{"compound": "LiNbO3-type zinc metagermanate", "system": "+2% isotropic strain within the (10-10) plane", "method": "GW (G0W0 from PBE)", "theoretical minimum direct band gap [eV]": 2.543}
{"compound": "orthorhombic Ti2SnBa3O9", "space_group": "Amm2", "method": "PBE+U", "theoretical minimum direct band gap [eV]": 2.725}
{"compound": "SbP (antimony phosphide)", "system": "2D sheet", "method": "HSE06@PBE", "remark": "doubtful: the step to a band edge, which was taken from another method's bands, may not hold here", "theoretical minimum direct band gap [eV]": 0.738}
{"compound": "tetragonal CaBaF2Cl2", "space_group": "P4mm", "method": "HSE06@PBE", "theoretical minimum direct band gap [eV]": 6.509}
{"compound": "orthorhombic SiGe", "space_group": "Ama2", "system": "under +1.5% shear between [001] and [010]", "method": "GW (G0W0 from PBE)", "theoretical minimum direct band gap [eV]": 0.830}
{"compound": "fluorite zirconium dioxide", "method": "HSE06", "theoretical minimum direct band gap [eV]": 5.491, "measured": "ZrO2 (monoclinic, P21/c): smallest direct gap 5.3 eV (electron energy loss spectroscopy)"}
{"compound": "rock-salt sodium fluoride", "space_group": "Fm-3m", "system": "-2% isotropic strain within the (111) plane", "method": "PBEsol", "theoretical minimum direct band gap [eV]": 6.050, "measured": "unstrained NaF (Fm-3m): band gap 11.5 eV"}
{"compound": "trigonal MgCdSSe", "space_group": "P3m1", "system": "+1.5% biaxial strain in (11-20), no Poisson relaxation", "method": "B3LYP", "theoretical minimum direct band gap [eV]": 2.469}
{"compound": "triclinic TaYBr7F", "space_group": "P1", "method": "PBE+D3(BJ)", "theoretical minimum direct band gap [eV]": 1.610}
{"compound": "orthorhombic Ga2YN3", "space_group": "Cmcm", "method": "PBE", "theoretical minimum direct band gap [eV]": 0.655}
{"compound": "monoclinic InCuF4", "space_group": "C2/m", "system": "-1.6% isotropic strain within the (001) plane", "method": "PBE0", "remark": "doubtful: the step to a band edge, which was taken from another method's bands, may not hold here", "theoretical minimum direct band gap [eV]": 1.589}
{"compound": "tetragonal ZnMgO2", "space_group": "P-4m2", "system": "under +5.4% shear between [100] and [001]", "method": "HSE06@PBE", "theoretical minimum direct band gap [eV]": 3.779, "measured": "ZnMgO2 (alloy, P63mc): band gap 4.5 eV (film)"}
{"compound": "cubic KI (potassium iodide)", "space_group": "Fm-3m", "system": "at p = 4 GPa", "method": "HSE06@PBE", "theoretical minimum direct band gap [eV]": 5.369, "measured": "KI (rocksalt, Fm-3m) at ambient pressure: band gap 6.3 eV (80 K, direct, Γ15(3/2)-Γ1 interband threshold, optical absorption)"}
{"compound": "Al3PAs2", "space_group": "Cmc21", "system": "+3% uniaxial strain along [010]", "method": "rSCAN", "theoretical minimum direct band gap [eV]": 2.115}
{"compound": "monoclinic In2Si2O7 (indium disilicate)", "space_group": "C2/m", "system": "+2% isotropic strain within the (001) plane", "method": "HSE06@PBE", "theoretical minimum direct band gap [eV]": 4.519}
{"compound": "orthorhombic YTaO4 (yttrium tantalate)", "space_group": "Cmmm", "method": "GW (G0W0 from PBEsol)", "theoretical minimum direct band gap [eV]": 4.267, "measured": "YTaO4 (C2/c): band gap 5.0 eV (transmittance)"}